Simulation summary

Formula	Symmetry	System	Functional	Remark	Result	expt.
TiSn	P6_3/mmc	-	rev-vdW-DF2	-	calculated Eg 0.00 eV	-
α-LiGaO2	R-3m	-	DFT (LDA)	-	calculated lowest direct bandgap 4.644 eV	LiGaO2 (Pna21): band gap = 5.6 eV (powder, optical band gap)
VCr2MoN4	Pmm2	-	DFT (r2SCAN)	-	density of states within about 0.2 eV of the Fermi energy 0.508 states/eV per atom	-
Rb2AgMnF6	Fm-3m	+1.6% uniaxial strain along [111]	optB86b-vdW	-	net magnetization 0.40 Bohr magnetons per atom	-
ScGaAl2N4	P-42m	-	PET-OMat-S (machine-learned potential)	-	lowest q = 0 optical phonon frequency ν_opt (minus sign if imaginary) 201.4 cm⁻¹	-
WNbS2Te2	P-6m2	-	DFT (r2SCAN)	doubtful: it includes the strain energy of another functional's geometry	E_form -0.61 eV/atom	-
Cs3NbAl2C3	P-62m	-	DFT-PBE	-	lowest q = 0 optical phonon frequency ν_opt (minus sign if imaginary) -44.93 cm⁻¹	-
BiSbTe3	P2_1/m	-	PET-OMAD-S+D3(BJ) (machine-learned potential)	-	E_form -0.17 eV/atom	-
Hf3Co3Ge2Si	P-62m	-	DFT (LDA)	-	N(EF) 0.808 states/eV per atom	-
WMoO6	P4/n	-	DFT-PBEsol	doubtful	electron effective mass 0.24 m_e	-
TeSO6	R-3	at 1.5 GPa	DFT (LDA)	-	atomic volume 9.1 Å3/atom	-
silver bifluoride	R-3m	at 4 GPa	DFT-PBEsol	-	lowest q = 0 optical phonon frequency ν_opt (minus sign if imaginary) 71.74 cm⁻¹; direction-averaged optical dielectric constant 3.296	-
Cu2InScO4	P2/m	on the lattice of Cu2InAlO4	revTPSS	-	electron effective mass 0.63 m_e	-
strontium hafnate	Imma	+1.5% biaxial strain in the (001) plane	DFT-PBE	-	calculated lowest direct bandgap 4.075 eV	SrHfO3 (Pnma): band gap = 6.1 eV (film, spectroscopic ellipsometry)
SnSSe	-	isolated sheet	DFT (r2SCAN)	-	calculated lowest direct bandgap 1.351 eV	-
silver tetrafluoroborate	Cmcm	-	DFT-PBE	-	total (electronic + ionic) dielectric constant 6.1	-